trigonal HfTa2S5Se (#156)
functional: rVV10
lowest optical phonon at the zone centre (negative if imaginary): 21.18 cm⁻¹

tetragonal LiScPd2 (#123)
functional: WC
theoretical band gap: 0.00 eV

rhombohedral In4GaAsP4 (#160)
functional: hybrid DFT (HSE06)
remark: doubtful: it includes the strain energy of another functional's geometry
formation energy: -0.34 eV per atom

1T-niobium ditelluride, ε_[11-20] = +2.25%, uniaxial
functional: vdW-DF2
lowest optical phonon at the zone centre (negative if imaginary): 94.57 cm⁻¹

cubic HfRuCoGa (#216)
functional: DFT (PBEsol)
bulk modulus: 210 GPa

triclinic W8NbMo (#2), biaxially strained by -4.5% in the (001) plane
functional: DFT (LDA)
density of states within about 0.2 eV of the Fermi level: 0.459 states/eV per atom

tetragonal GaAl2P2Sb (#119), P = 2 GPa
functional: DFT (r2SCAN)
change in volume: -2.484 %

orthorhombic BaCu3O4 (#65), uniaxial ε_[001] = +4.5%, ε⊥ = 0
functional: DFT (r2SCAN)
remark: without LO-TO splitting
highest zone-center phonon: 593 cm⁻¹

Tl2TiBr6 (C2/m)
functional: PET-MAD-S 1.6 (machine-learned potential)
volume: 31.1 Å³ per atom

tetragonal molybdenum disilicide (#123)
functional: SevenNet-l3i5 (machine-learned potential)
volume: 15.7 Å³ per atom
experiment: MoSi2 (I4/mmm): volume 13.42 Å³/atom (diffraction)

Mo2RuAl (P4mm), on the lattice of Mo2RuCu
functional: DFT (PBEsol)
resistivity times mean free path, ρλ (in the basal plane): 9.957 10⁻¹⁶ Ω m²
resistivity times mean free path, ρλ (along c): 10.84 10⁻¹⁶ Ω m²

tetragonal CaMgBiH (#129)
functional: SevenNet-l3i5 (machine-learned potential)
volume: 22.8 Å³ per atom